Computed values

## SnSi₅ (P3m1)
GFN1-xTB (tight binding) results
Voigt–Reuss–Hill shear modulus: 37.29 GPa
E_VRH: 96.12 GPa
elastic stiffness c11: 129.5 GPa
elastic stiffness c12: 48.68 GPa
elastic stiffness c13: 43.68 GPa
elastic stiffness c33: 152.9 GPa

## MgSc₂Ga₂ (P4/mbm), +0.5% (001) biaxial strain
PET-OMat-S (machine-learned potential) results
remark: doubtful: it relaxed to a cell whose proportions differ from the given one's by over 8%
cell volume per atom: 20 Å³ per atom
experiment: unstrained MgSc2Ga2 (P4/mbm): volume 20.07 Å³/atom (293 K, diffraction)

## HfZr2MoN4 (C2/m)
PBEsol results
cell volume per atom: 11 Å³ per atom

## LiIn₃ (Pm3̄m)
PBE results
cell volume per atom: 24 Å³ per atom

## ordered Hf₀.₂₅Ti₀.₇₅Si₀.₇₅Ge₀.₂₅ (Pm)
PET-OMat-S (machine-learned potential) results
bulk modulus K: 142 GPa

## La2FeSnO6 (Fm-3m), at 10 GPa
PET-OMat-S (machine-learned potential) results
cell volume per atom: 12 Å³ per atom

## NbMo₃N₄ (P6̄m2)
PBEsol results
D_calc: 9.056 g/cm3
mean NN distance: 2.159 Å
length of lattice vector a: 2.856 Å
lattice parameter c: 11.34 Å
mean distance d_avg of the 6 nearest atoms from the Nb site: 2.182 Å

## IrPt₂NiSi₄ (Pm), under an applied pressure of 4 GPa
PBEsol results
density of states N(E) averaged over approximately E_F ± 0.2 eV: 0.255 states/eV per atom

## PdAuSn₂ (P3̄m1), [0001] axis strained by +1.5%, remaining dimensions unchanged
WC results
density of states N(E) averaged over approximately E_F ± 0.2 eV: 0.384 states/eV per atom
Fermi velocity averaged over the Fermi surface: 8.811 10⁵ m/s

## BiSb₃Te₆, two-dimensional crystal
PBEsol results
ionization energy: 5.2 eV

## ordered Tl₂CTe₀.₅Se₀.₂₅S₀.₂₅ (R3m), -1% (112̄0) biaxial strain
PBEsol results
cell volume per atom: 25 Å³ per atom

## ordered Hf₀.₅Zr₀.₅O₂ (P4̄m2)
PBE results
D_calc: 8.113 g/cm3
mean NN distance: 2.072 Å
length of lattice vector a: 3.605 Å
lattice parameter c: 5.255 Å
mean distance d_avg of the 4 nearest atoms from the Zr site: 2.077 Å

## B₃P₂As (Cmc2₁)
GFN1-xTB (tight binding) results
bulk modulus K: 159 GPa

## NbMoReWS₈ (Pmm2), -1% (010) biaxial strain
LDA results
density of states N(E) averaged over approximately E_F ± 0.4 eV: 0.369 states/eV per atom
strain energy: 2.586 meV atom⁻¹
mean in-plane stress σ_∥ (positive = tensile): -2.533 GPa

## ordered Cd₀.₅Zn₀.₅Te (R3m), (0001) in-plane biaxial strain of -3.6%, no out-of-plane cell relaxation
bond-order (force field) results
strain energy: 23.85 meV atom⁻¹
mean in-plane stress σ_∥ (positive = tensile): -3.940 GPa

## tetragonal hafnium(IV) oxide
PBEsol results
calculated band-gap energy: 4.6 eV
experiment: HfO2 (phase not stated): band gap 5.9 eV

## ordered Sr₀.₅Ca₀.₅TiO₃ (Cmmm)
rigid-ion Morse (force field) results
cell volume per atom: 12 Å³ per atom

## CoFe (Pm3̄m), under an applied pressure of 6 GPa
PBEsol results
length of lattice vector a: 2.775 Å
D_calc: 8.917 g/cm3
mean NN distance: 2.403 Å
experiment: CoFe (wairauite, Pm-3m) at ambient pressure: a = 2.86 Å, density 8.23 g/cm³ (calculated from X-ray cell)

## GeSi2O6 (C222)
r²SCAN results
calculated direct gap E_g,dir: 5.475 eV

## CdHgAsF (P6̄m2)
revTPSS results
density of states N(E) averaged over approximately E_F ± 0.2 eV: 0.148 states/eV per atom

## LiLaBi₂ (P4/nmm), ε_[110] = -0.75%, uniaxial
rSCAN results
calculated band-gap energy: 0.0 eV

## RuCuAl₁₂ (Amm2), under an applied pressure of 2.5 GPa
r²SCAN results
density of states N(E) averaged over approximately E_F ± 0.4 eV: 0.377 states/eV per atom

## Co₂PdNi (P6̄m2)
LAK results
calculated band-gap energy: 0.0 eV

## ordered Al₀.₅Ga₀.₅As (P4/mmm)
PBE+D3 results
ΔE_f: -0.2 eV atom⁻¹

## B3 zinc monoxide, -1.5% (111) biaxial strain
PBEsol results
m_e*: 0.12 m0
experiment: unstrained ZnO (phase not stated): electron mass 0.24 m_e (single crystal, bare mass, magnetic field perpendicular to c, cyclotron resonance)

## ordered AlSe₀.₅S₀.₅ (P6̄m2)
r²SCAN+D3(BJ) results
m_e*: 0.83 m0

## NiCu (P-6m2)
PBE results
Fermi velocity averaged over the Fermi surface: 3.466 10⁵ m/s

## double perovskite Ba₂NiMoO₆ (Fm3̄m)
revPBE results
remark: not the ground state
net spin moment: 0.2 μB/atom

## CuGaSiO₄ (Cc), (001) in-plane biaxial strain of +1%, no out-of-plane cell relaxation
HSE06 results
calculated band-gap energy: 1.8 eV

## YCo5 (P6/mmm)
PBEsol results
net spin moment: 1.2 μB/atom
experiment: saturation moment per atom 1.388 μB

## fluorite-type Al₂Cu
r²SCAN+D4 results
density of states N(E) averaged over approximately E_F ± 0.2 eV: 0.267 states/eV per atom
Fermi velocity averaged over the Fermi surface: 11.89 10⁵ m/s

## Ti₃Ge₂Si (P6₃/mmc)
AM05 results
density of states N(E) averaged over approximately E_F ± 0.4 eV: 0.390 states/eV per atom